* Ag<sub>2</sub>HgGeSe<sub>2</sub>S<sub>2</sub> (C2): HSE06 calculated band gap 0.93 eV
* SbAsTe<sub>3</sub> (C2/m): strained cells' levels (r2SCAN, without spin-orbit coupling) electrons' deformation potential 2.4 eV
* (001) LuTiTaO<sub>6</sub> surface (P2<sub>1</sub>/c): r2SCAN surface energy 1.24 J/m²
* Ba3Au4Sn4 (Immm): the Boltzmann equation for a metal (r2SCAN, scaled by Ziman's formula, with PBEsol's spin-orbit correction) phonon-limited resistivity at 77 K by Ziman's formula in r2SCAN, with any correction for spin-orbit coupling 19.48 μΩ cm
* Zr<sub>4</sub>GaP (P4/mcc): r2SCAN shear modulus 83 GPa, Young's modulus 204 GPa
* BiIrSe (P2<sub>1</sub>3): r2SCAN+rVV10 lattice thermal conductivity along a at 300 K by the Boltzmann equation in r2SCAN 13.93 W/(m K), lattice thermal conductivity along b at 300 K by the Boltzmann equation in r2SCAN 13.93 W/(m K), lattice thermal conductivity along c at 300 K by the Boltzmann equation in r2SCAN 13.93 W/(m K), free path beyond which half of the heat is carried at 300 K by the Boltzmann equation in r2SCAN 129.8 nm, mean lattice thermal conductivity with one isotope of each element at 300 K by the Boltzmann equation in r2SCAN 14.03 W/(m K), share of the heat-carrying phonons' scattering that is by four-phonon collisions at 300 K by the Boltzmann equation in r2SCAN 2.7 %
* Sc<sub>2</sub>NiSi (Amm2): r2SCAN+rVV10 density 4.24 g/cm³, energy above competing phases 62 meV/atom, cohesive energy 5.23 eV/atom, states at Fermi level 0.51 per eV per atom
* SrZnGa (P63/mmc), (11-24) surface: r2SCAN surface energy 0.77 J/m²
* LiCa<sub>3</sub>Ni (P2<sub>1</sub>/m): linear response in r2SCAN electron-phonon coupling λ 0.18
* Sc<sub>2</sub>Pt<sub>4</sub>Al<sub>3</sub> (Cmce): r2SCAN formation energy -1.21 eV per atom
* Y<sub>4</sub>ZrN<sub>5</sub> (C2/m), spin-orbit: if heavy: r2SCAN logarithmic mean energy of the phonons that couple in r2SCAN, with any correction for spin-orbit coupling 38.1 meV, product of λ and the phonons' mean square energy in r2SCAN, with any correction for spin-orbit coupling 599 meV²
* LiSrN (P4<sub>2</sub>/mmc): B3LYP (remark: without LO-TO splitting) highest zone-center phonon frequency 583 cm⁻¹
* (01-12) TiMnAs<sub>2</sub> surface (P-3m1): r2SCAN work function 4.58 eV
* Sb2Se2S (R-3m), start: r²SCAN: GW (G0W0@r2SCAN) calculated band gap 0.58 eV [experiment: Sb2Se2S (alloy, Pnma): band gap = 1.25 eV (nanostructure, optical absorption)]
* SrRhF<sub>6</sub> (P-1): HSE06 calculated least direct gap 2.31 eV
* AgMg3Se4 (I-42m): r2SCAN+rVV10 density 3.96 g/cm³, energy above competing phases 149 meV/atom, cohesive energy 3.41 eV/atom, states at Fermi level 0.63 per eV per atom